Calculated properties

At the DFT-HSE06 level, MgC2 (P42/mnm) (+0.5% biaxial strain in the (001) plane) shows a calculated minimum vertical band gap of 4.042 eV.

According to GW (G0W0@r2SCAN), Hf$_3$GeO$_8$ (Pmmm) has a calculated minimum vertical band gap of 3.545 eV.

According to AM05, Al$_3$PSb$_2$ (I$\bar{4}$m2) ((110) in-plane biaxial strain of +0.5%) has a calculated minimum vertical band gap of 0.785 eV.

At the HISS level, Rb$_3$LuCl$_6$ (R$\bar{3}$) shows a calculated minimum vertical band gap of 7.192 eV, a hole effective mass (harmonic mean over directions) of 4.535 m_e, a Voigt–Reuss–Hill shear modulus of 5.64 GPa, a Young's modulus (Voigt–Reuss–Hill average) of 14.98 GPa, a C$_{11}$ of 26.78 GPa and a C$_{12}$ of 13.80 GPa.

At the DFT-HSE06 level, GaAlAsSb (R3m) (-3% equibiaxial strain in (0001), other strain components zero) shows a calculated minimum vertical band gap of 0.421 eV.

Experimentally, unstrained TiIrSb (F-43m) has a smallest direct gap of 2.4 eV (powder, diffuse reflectance). According to DFT (LDA), TiIrSb (F-43m) (on the lattice of TiIrBi) has a calculated minimum vertical band gap of 1.494 eV.

At the RS-DDH level, MgAcSiBr (R-3m) (on the lattice of MgAcGeBr) shows a calculated minimum vertical band gap of 1.757 eV.

Experiment gives unstrained MgSiO3 (enstatite, Pbca) a band gap of 8.8 eV (300 K, normal-incidence specular reflectance). At the DFT-PBEsol level, MgSiO3 post-perovskite (Cmcm) (+1% uniaxial strain along [010]) shows a calculated minimum vertical band gap of 4.853 eV.